Simulation summary

Q: What does r2SCAN give for Sc3Cu2Li (P4/mmm, No. 123)?
A: The B_0 is 52 GPa.

Q: What does PET-OMat-S (machine-learned potential) give for Pd2CuIn (P4/mmm) (-2% biaxial strain in the (110) plane)?
A: The volume per atom is 15.4 Å^3/atom.

Task: estimate the PBEsol result for CaSnS2 (Fd-3m, No. 227).
Answer: electron band mass 0.32 m₀

Q: What does optB88-vdW give for CSe2 (P42/mnm) (at 4.5 GPa)?
A: The lowest q = 0 optical phonon frequency ν_opt (minus sign if imaginary) is 58.85 cm-1.

Q: What does TPSS give for Ca8Co (Fm-3m) (remark: doubtful: it includes the strain energy of another functional's geometry)?
A: The ΔE_f is 0.09 eV per atom.

Q: What does r²SCAN+D3(BJ) give for SiSe2 (P21/c)?
A: The volume per atom is 27.1 Å^3/atom.
When SiSe2 (Ibam) is measured, the volume is 28.25 Å³/atom (diffraction).

Task: estimate the r²SCAN+D3(BJ) result for W2MoS2Se2Te2 (P3m1) (remark: doubtful: the gap is so narrow that the bands may be crossed or inverted).
Answer: calculated band gap 0.03 eV

Q: What does SCAN give for NbMoB2 (Amm2)?
A: The density of states within about 0.2 eV of the Fermi energy is 0.377 states/eV per atom and the average Fermi velocity is 5.683 10⁵ m/s.

Task: estimate the rSCAN result for Ti6IrPt (Pm-3, No. 200) (remark: doubtful: it includes the strain energy of another functional's geometry).
Answer: ΔE_f -0.66 eV per atom

Task: estimate the r²SCAN+D3(BJ) result for HgI (I4/mmm, No. 139).
Answer: volume per atom 35.9 Å^3/atom
When it is measured, the volume is 34.92 Å³/atom (150 K, diffraction).

Q: What does PBEsol+SOC give for V3Ag2 (I4/mmm, No. 139)?
A: The density of states within about 0.2 eV of the Fermi energy is 0.806 states/eV per atom.

Task: estimate the HSE06 result for anti-CdI2-type Ti2O ([0001] axis strained uniaxially by +1%).
Answer: density of states within about 0.2 eV of the Fermi energy 0.230 states/eV per atom and average Fermi velocity 5.997 10⁵ m/s